Calculated properties

| crystal | symmetry | system | functional | remark | result | experiment |
|---|---|---|---|---|---|---|
| orthorhombic CaCl2(010) slab | No. 58 | slab thickness = 9.7 Å | r²SCAN+D3(BJ) | doubtful: it includes the strain energy of another functional's geometry | γ_surf 0.4 J/m2 | - |
| NbMo2(100) slab | No. 69 | slab thickness = 6.3 Å | PBEsol | - | γ_surf 3.5 J/m2 | - |
| zinc-blende ZnS | No. 216 | - | HSE06@PBE | - | calculated direct gap Eg,dir 3.424 eV | band gap = 3.8 eV (sphalerite, p-type) |
| MnTe(11-20) slab | No. 194 | slab thickness = 6.1 Å | LDA | - | γ_surf 1.1 J/m2 | - |
| Au3CuSn4 | No. 12 | - | PET-OMAD-S (machine-learned potential) | without LO-TO splitting | ω_max(Γ) 204 cm^-1 | - |
| TiOBr | No. 59 | 2D form, 1-layer-thick film | PBE+D3(BJ) | - | WF 4.8 eV | - |
| LiNbO2 | P63/mmc | - | PBEsol | - | cell length a 2.892 Å; cell parameter along the c axis 10.39 Å; theoretical density 5.818 g cm⁻³; average nearest-neighbor distance ⟨dNN⟩ 2.110 Å; closest atom–atom distance 2.105 Å | a = 2.9, c = 10.46 Å (experimental value quoted from earlier work) |
| GaAlN2 | No. 31 | substitutional O on the N site (ON) (next to 3 Al and 1 Ga), substituted fraction x = 1/16 | PBEsol | - | calculated largest eigenvalue gap in the neighborhood of the Fermi level 2.084 eV; calculated ε(lowest unoccupied) − ε(highest occupied) 0.000 eV | - |